First-principles data

[r2SCAN meta-GGA] Cu4HfLu (space group P4/mmm, No. 123) (remark: the magnetic order is undecided): largest atomic magnetic moment = 0.10 Bohr magnetons, μ_0M = 0.03 T, Fermi-level spin polarization magnitude = 20 %, lowest energy among non-FM spin configurations, referenced to FM = 4 meV per magnetic atom
[VASP (PBE, half hole)] HS–Si–Si(NH)–CH3 dimers at +1.5% strain: Si 2p binding energy shift of the right atom = 0.31 eV
[r2SCAN+rVV10] BSe (space group P63mc): crystallographic density D_x = 4.57 g cm⁻³, cohesive energy per atom = 4.73 eV/atom
[r2SCAN+rVV10] PaS4Tl3 (space group I-43m, No. 217): crystallographic density D_x = 7.17 g cm⁻³, energy relative to the most stable decomposition products = 209 meV/atom, cohesive energy per atom = 4.11 eV/atom
[DFT (PBE)] As2RbRh2 (space group I4/mmm, No. 139), (001)-oriented surface: surface energy σ = 0.27 J/m^2
[DFT (PBEsol)] −3% strained diamond (111) with a mixed 2:1 H/OH termination: energy of grafting = 0.310 eV per site
[DFT (PBE)] In5Pt2 (space group Cmcm, No. 63): crystallographic density D_x = 9.80 g cm⁻³, energy relative to the most stable decomposition products = 24 meV/atom, cohesive energy per atom = 3.62 eV/atom, DOS at the Fermi level = 0.36 per eV per atom
[r2SCAN meta-GGA] ScZrF7 (space group P42nm): crystallographic density D_x = 3.58 g cm⁻³, cohesive energy per atom = 5.88 eV/atom
[r2SCAN meta-GGA] pyrochlore O3PbSn: volume = 15.0 Å³/atom [measured: volume = 15.39 Å³/atom (diffraction)]
[r2SCAN+rVV10] F8RhSb (space group C2/m, No. 12): crystallographic density D_x = 5.14 g cm⁻³, cohesive energy per atom = 3.62 eV/atom
[r2SCAN meta-GGA] CuRaSi (space group P2_13, No. 198), (100)-oriented surface: vacuum work function = 2.69 eV
[r2SCAN+rVV10] RhTc (space group P-6m2, No. 187), (10-11)-oriented surface: surface energy σ = 3.30 J/m^2
[r2SCAN meta-GGA] B8Nb5S2 (space group P-3m1, No. 164): net magnetic moment μ = 0.00 μ_B/atom
[DFT (PBE)] Ru (10-11) twin with Be and Cu: W_sep = 4.69 J/m^2, embrittling potency of the solute = 0.530 eV per solute, E_seg of the least bound solute = -0.542 eV, grain boundary expansion = 0.831 Å
[VASP (PBEsol)] Cu2O, doped with 10^18 cm⁻³ Na and 10^18.5 cm⁻³ S, grown at 1100 °C with anion share 0.4: dopant supersaturation = 1.39 eV
[r2SCAN meta-GGA] YZr4Bi (space group Cmcm): crystallographic density D_x = 7.28 g cm⁻³, energy relative to the most stable decomposition products = 29 meV/atom, cohesive energy per atom = 5.21 eV/atom, DOS at the Fermi level = 0.73 per eV per atom
[r2SCAN meta-GGA] MnReRh3 (space group I4mm, No. 107): ΔH_f = -0.22 eV/atom
[our DFT code (r2SCAN)] CdTe:P ([P] = 10^17.75 cm⁻³, growth temperature 1000 °C, anion share 0.2): base-10 logarithm of the hole concentration per cm³ = 17.85, acceptor ionisation energy = 0.0498 eV, log10 of the solubility limit in cm⁻³ = 19.92, dopant supersaturation = -0.987 eV
[r2SCAN meta-GGA] GeHfTe (space group P4/nmm, No. 129), face: (0 0 1): percentage of total facet area from the dominant form in the equilibrium morphology = 87 %, crystal elongation from the Wulff construction = 1, relative area of the {001} form in the equilibrium morphology = 87 %
[r2SCAN meta-GGA] Al2Si2Y (space group P-3m1, No. 164), (01-11)-oriented surface: surface energy σ = 0.86 J/m^2
[r2SCAN+rVV10] beta-F2Pb, (111)-oriented surface: ionization potential = 6.68 eV
[r2SCAN+rVV10] HgPt2Sc2 (space group Pmmn, No. 59), (001)-oriented surface: vacuum work function = 4.07 eV
[G0W0 from r2SCAN] LiN3Si2 (space group Cmc2_1, No. 36): calculated E_g,dir − E_g (G0W0, no excitonic effects) = 0.45 eV
[r2SCAN+rVV10] AsGaO4 (space group P-42_1m, No. 113): volume = 9.4 Å³/atom [measured: AsGaO4 (P3121): volume = 13.61 Å³/atom (173 K, diffraction)]